{"formula": "MgSn5O6", "sg": "Pm, No. 6", "case": "P = 5 GPa", "xc": "LDA", "calculated band-gap energy [eV]": 0.54}
{"formula": "La2CrO6", "sg": "I-42m, No. 121", "case": "ε_biax = -1.5% in the (001) plane", "xc": "PBEsol", "calculated band-gap energy [eV]": 2.31, "experiment": "unstrained La2CrO6 (C2/c): band gap 2.39 eV (powder, diffuse reflectance absorption edge)"}